First-principles data

At the PET-OMAD-S (machine-learned potential) level, Pt (space group Fm-3m) (+1.2% biaxial strain in the (111) plane) shows a volume per atom of 15.1 Å³ per atom. Experiment gives unstrained Pt (Fm-3m) a volume of 15.09 Å³/atom (diffraction).

According to SCAN, TiMnS4 (space group P2_1/c) has a DOS near E_F (about ±0.4 eV) of 0.434 states/eV per atom, a spin polarisation near the Fermi level of 35.74 % and a maximum site-projected spin moment of 3.040 μB.

At the GGA-PBEsol level, Sn7Si (space group P3m1) (-0.75% biaxial strain in the (10-10) plane) shows a volume per atom of 32.6 Å³ per atom.

According to GGA-PBEsol, ordered Sn0.25Ge0.75O2 (space group Cmmm) (+1.2% uniaxial strain along [010]) has a computed minimum direct energy gap of 1.082 eV.

At the HSE06@PBE level, ZnSnO2 (space group P4mm) shows a computed band gap E_g of 2.37 eV.

At the r²SCAN level, InGaO3 (space group R32) shows a computed minimum direct energy gap of 2.506 eV. As measured, InGaO3 (β-Ga2O3 type, C2/m) has a band gap of 3.3 eV (approximate).

At the GGA-PBE level, ordered PbS0.25Se0.5Te0.25 (space group R3m) (+1% biaxial strain in the (0001) plane) shows a hole effective mass (harmonic mean over directions) of 0.143 mₑ, an energy relative to the unstrained structure of 1.257 meV per atom and a mean in-plane stress (negative in compression) of 0.668 GPa.

According to r²SCAN, an atomically thin sheet of CuBr has an average in-plane Young's modulus of the sheet of 25.74 N/m.